At the r2SCAN+rVV10 level, Sn6PoSe5 [C2/m] shows a volume of 28 Å³/atom.
According to r²SCAN, Nb3TaTi [C2/m] has a volume of 18 Å³/atom.
At the r²SCAN level, ordered Hf1.5Zr0.5Au [P4mm] shows a volume of 21 Å³/atom.
At the r2SCAN+rVV10 level, AgCsTe3Ti [P21/m] shows a volume of 32 Å³/atom.
At the r²SCAN level, As2MnNb6 [P-62m] shows a volume of 17 Å³/atom.
According to r²SCAN, LaCoPd2Ga4 [R-3m] has a volume of 17 Å³/atom.
When Hg2Nd (P-3m1) is measured, the volume is 24.44 Å³/atom (diffraction). At the r²SCAN level, Hg2Nd [P6/mmm] shows a volume of 25 Å³/atom.
According to r²SCAN, F7HITl [P-1] has a volume of 15 Å³/atom.
According to r²SCAN, InMg2Rh [P63/mmc] has a volume of 19 Å³/atom.
As measured, Na2MnCrF7 (P3121) has a volume of 13.13 Å³/atom (diffraction). According to r2SCAN+U, Na2MnCrF7 [P3121] has a volume of 13 Å³/atom.
According to r²SCAN, Ca2Ga3Ir4Zn [P-4m2] has a volume of 18 Å³/atom.
At the r²SCAN level, NaHg2AcF8 [P2/m] shows a volume of 16 Å³/atom.
At the r²SCAN level, ZrFe10B3 [Fm-3m] shows a volume of 11 Å³/atom.
At the r2SCAN+U level, Li4MnPdO6 [C2] shows a volume of 9 Å³/atom.
According to r²SCAN, Al2GaS6Sc [C2/c] has a volume of 20 Å³/atom.
At the r²SCAN level, FeGa3Sc4 [P4/mmm] shows a volume of 18 Å³/atom.
At the r²SCAN level, Pt2RhTi3 [P4/mmm] shows a volume of 15 Å³/atom.
In experiments on O3PbRb2 (Cmc21), the volume is 20.34 Å³/atom (diffraction). According to r²SCAN, O3PbRb2 [Cmc21] has a volume of 20 Å³/atom.
According to r2SCAN+rVV10, Cl2Na5S4Ta [Amm2] has a volume of 25 Å³/atom.
According to r²SCAN, PdPt5Sc6 [Cmmm] has a volume of 18 Å³/atom.
Experimentally, C5H4BrClCuN (P21/c) has a volume of 13.63 Å³/atom (298 K, diffraction). At the r2SCAN+rVV10 level, C5H4BrClCuN [P21/c] shows a volume of 13 Å³/atom.
According to r²SCAN, BaCa2Ge2 [P21/m] has a volume of 31 Å³/atom.
At the r2SCAN+U level, CrO5V2 [Cc] shows a volume of 10 Å³/atom.
At the r2SCAN+rVV10 level, C10H13NO5 [P-1] shows a volume of 9 Å³/atom.
According to r²SCAN, Cu6PdPt [P4/mmm] has a volume of 12 Å³/atom.
At the r²SCAN level, CoAuZn5 [P4/mmm] shows a volume of 15 Å³/atom.
At the r2SCAN+rVV10 level, ScSnTe3 [P21/m] shows a volume of 32 Å³/atom.
According to r²SCAN, AsAuCu2Se4 [I-42m] has a volume of 23 Å³/atom.
According to r²SCAN, SrCu5Ga2 [Immm] has a volume of 16 Å³/atom.
At the r²SCAN level, ordered Hf0.5Ti0.5Ru [P4/mmm] shows a volume of 16 Å³/atom.
According to r2SCAN+rVV10, S5SeSn6 [C2/m] has a volume of 25 Å³/atom.
At the r²SCAN level, CaPd6Bi4 [P-6m2] shows a volume of 21 Å³/atom.